First-principles data

Within r²SCAN, the (001) surface plane of tetragonal CsYNi4As4 (space group P4/nmm, tetragonal) (without spin polarization) is found to have a γ_surf of 0.33 J/m^2. Within GGA-PBE, hexagonal SrAgAs (space group P6_3/mmc, hexagonal) is found to have a formation energy of -0.80 eV atom⁻¹. Within r2SCAN+rVV10, the (01-12) surface plane of trigonal Y3SbAs2 (space group P-3m1, trigonal) is found to have a workfunction of 4.05 eV. SrMgF4 (space group Cmc21) was studied in r²SCAN, where its calculated density equals 3.92 g/cm3, its E_compound − E_competing phases equals 18 meV atom⁻¹ and its cohesive energy (E_coh) equals 5.19 eV atom⁻¹. As measured, SrMgF4 (Cmcm) has a density of 3.9 g/cm³ (X-ray density, X-ray powder diffraction). 10^18.93 cm⁻³ Cd-doped GaSb from growth at 520 °C and anion share 0.5 was studied in HSE (33% exact exchange) defect energies in mass action (remark: in holes, at the solubility limit), where its log10 doping limit (cm⁻³) equals 19.76. tetragonal LuSF (space group P4/nmm, tetragonal) was studied in r²SCAN, where its volume per atom equals 15.3 Å³/atom. Experiment gives LuSF (R-3m) a volume of 18.72 Å³/atom (diffraction). trigonal Sc2HfO4I2 (space group P-3m1, trigonal) was studied in DD-r2SCANH with spin-orbit coupling, where its smallest vertical gap relative to the band gap E_g, both from DD-r2SCANH equals 0.47 eV. La3Si6N11 (space group P4bm) was studied in r²SCAN, where its volume per atom equals 12.6 Å³/atom. Experiment gives it a volume of 12.59 Å³/atom (293 K, diffraction). Within HSE (33% exact exchange) defect energies with mass action, phosphorus-doped ZnTe containing 3 mol% MgTe, with a dopant concentration of 10^18 cm⁻³, after growth in 10^−1 bar of hydrogen at 500 °C and anion share 0.25 followed by annealing at 450 °C is found to have a base-10 logarithm of the hole concentration per cm³ of 17.81, a log10(compensating charge concentration [cm^-3]) of 14.13 and a supersaturation in energy terms of -0.0448 eV. Within r²SCAN, hexagonal Ni2Sb2Te (space group P6_3mc, hexagonal) is found to have a formation energy of -0.19 eV atom⁻¹. Within DD-RSH-CAM with spin-orbit coupling, orthorhombic ZnBeS2 (space group Pmc2_1, orthorhombic) is found to have a calculated bandgap of 5.11 eV. Li4TeI2 (space group P-3m1) was studied in a fit to the RPA's screening (on r2SCAN's bands), where its reciprocal screening length equals 1.11 Å⁻¹. rhombohedral Sr2BN2Br (space group R-3m, rhombohedral) was studied in r²SCAN, where its net magnetization equals 0.00 μ_B/atom. Within r²SCAN, BaMg2Sb2 (space group Pnma) is found to have a formation energy of -0.93 eV atom⁻¹. Within r²SCAN, weberite strontium pyroantimonate is found to have a formation energy of -2.33 eV atom⁻¹. Within HSE, monoclinic Ge3SiO8 (space group P2_1/c, monoclinic) is found to have a calculated minimum direct band gap of 4.44 eV.